Computed values

With DFT-PBEsol, we obtain for Rh2Cu3 (I4/mmm, tetragonal) (remark: without LO-TO splitting) a top zone-centre optical mode of 254 cm-1. Calculations on MgHg2Te3 (Imm2) with DFT-PBEsol (remark: without LO-TO splitting) yield a top zone-centre optical mode of 244 cm-1. With DFT-r2SCAN, we obtain for InGa2Ge (P4/mmm) (remark: without LO-TO splitting) a top zone-centre optical mode of 138 cm-1. With DFT-HSE06, we obtain for PtMn3B2 (Fmm2, orthorhombic) (remark: without LO-TO splitting) a top zone-centre optical mode of 501 cm-1. With DFT-PBEsol, we obtain for Cd2GeSe4 (I-42m) (remark: without LO-TO splitting) a top zone-centre optical mode of 277 cm-1. With rVV10, we obtain for In2IClBr4 (P1, triclinic) (remark: without LO-TO splitting) a top zone-centre optical mode of 224 cm-1. Calculations on CoIrSi4 (R-3m, rhombohedral) with PET-OMat-S (machine-learned potential) (remark: without LO-TO splitting) yield a top zone-centre optical mode of 345 cm-1. With DFT-PBEsol, we obtain for Hf2ZrTi3N6 (C2/m, monoclinic) (remark: without LO-TO splitting) a top zone-centre optical mode of 561 cm-1. With Stillinger-Weber (force field), we obtain for Zn5S4Se (Imm2, orthorhombic) (remark: without LO-TO splitting) a top zone-centre optical mode of 464 cm-1. With MACE-MPA-0+D3(BJ) (machine-learned potential), we obtain for Ga6Se5S (P3m1, trigonal) (pressurized to 6 GPa) (remark: without LO-TO splitting) a top zone-centre optical mode of 336 cm-1. Calculations on SrTiO3 (P21/m) (+3% uniaxial strain along [001], other dimensions held) with DFT-r2SCAN (remark: without LO-TO splitting) yield a top zone-centre optical mode of 836 cm-1. In experiments on unstrained SrTiO3 (cubic perovskite, Pm-3m), the highest zone-centre phonon is 546 cm⁻¹ (earlier experimental reports). Calculations on Mo2SiGe (Cmmm) with DFT-PBEsol (remark: without LO-TO splitting) yield a top zone-centre optical mode of 403 cm-1. Calculations on Sc3Pd2Ni (P4/mmm) with DFT-HSE06 (remark: without LO-TO splitting) yield a top zone-centre optical mode of 263 cm-1. Calculations on Na2ThSnS4 (P2/m) with DFT-HSE06 (remark: without LO-TO splitting) yield a top zone-centre optical mode of 295 cm-1. Calculations on CsNa2Bi (Pmmn, orthorhombic) (pressurized to 6 GPa) with optB88-vdW (remark: doubtful: the result may have an error that comes from the set-up or the analysis; without LO-TO splitting) yield a top zone-centre optical mode of 172 cm-1. Calculations on CdMg2Cu2 (I4/mmm) with MACE-MPA-0 (machine-learned potential) (remark: without LO-TO splitting) yield a top zone-centre optical mode of 320 cm-1. With DFT-PBEsol, we obtain for MoNi3 (I4/mmm, tetragonal) (keeping the MoPt3 lattice) (remark: without LO-TO splitting) a top zone-centre optical mode of 134 cm-1. With MACE-MPA-0 (machine-learned potential), we obtain for Li2GaAlSe4 (I-42m, tetragonal) (remark: without LO-TO splitting) a top zone-centre optical mode of 356 cm-1. Calculations on Rb2GeSeTe (P21/m, monoclinic) with DFT-r2SCAN (remark: without LO-TO splitting) yield a top zone-centre optical mode of 256 cm-1. With DFT-HSE06, we obtain for Ir2Cd3 (P-3m1, trigonal) (keeping the Ir2In3 lattice) (remark: without LO-TO splitting) a top zone-centre optical mode of 218 cm-1. Calculations on InGa3P2Sb2 (Amm2) (on the lattice of InGa3P2As2) with DFT-r2SCAN (remark: without LO-TO splitting) yield a top zone-centre optical mode of 377 cm-1. Calculations on ZnMg3S3Se (R3m) (+1.5% biaxial strain in the (11-20) plane) with DFT-r2SCAN (remark: without LO-TO splitting) yield a top zone-centre optical mode of 389 cm-1. Calculations on D022 VPd3 (I4/mmm) (+2% biaxial strain in the (001) plane, other dimensions held) with MEAM (force field) (remark: without LO-TO splitting) yield a top zone-centre optical mode of 245 cm-1. With DFT-r2SCAN, we obtain for Ta4Mo3 (I4/mmm, tetragonal) (remark: without LO-TO splitting) a top zone-centre optical mode of 242 cm-1. With DFT-r2SCAN, we obtain for Sr3SSe2 (P-3m1, trigonal) (+1% axial strain in the [1-100] direction) (remark: without LO-TO splitting) a top zone-centre optical mode of 233 cm-1. Calculations on Ti6As (P-31m, trigonal) with DFT-PBEsol (remark: without LO-TO splitting) yield a top zone-centre optical mode of 360 cm-1. Calculations on ScPd2Au (P4/mmm, tetragonal) with DFT-HSE06 (remark: without LO-TO splitting) yield a top zone-centre optical mode of 202 cm-1. With optPBE-vdW, we obtain for RhPtAl2 (P4/mmm, tetragonal) (remark: without LO-TO splitting) a top zone-centre optical mode of 307 cm-1. Calculations on Ge3S4Te2 (P-3m1, trigonal) (keeping the Hf3S4Te2 lattice) with r²SCAN+rVV10 (remark: without LO-TO splitting) yield a top zone-centre optical mode of 332 cm-1. Calculations on CaAgTeCl (R-3m, rhombohedral) with rVV10 (remark: without LO-TO splitting) yield a top zone-centre optical mode of 210 cm-1. With EAM (force field), we obtain for Ti4NiAg (Cmmm, orthorhombic) (keeping the Ti4PdAg lattice) (remark: doubtful: it relaxed to a cell whose proportions differ from the given one's by over 8%; without LO-TO splitting) a top zone-centre optical mode of 263 cm-1. Calculations on Li2In2TeSe3 (C2) with MACE-MPA-0 (machine-learned potential) (remark: without LO-TO splitting) yield a top zone-centre optical mode of 325 cm-1.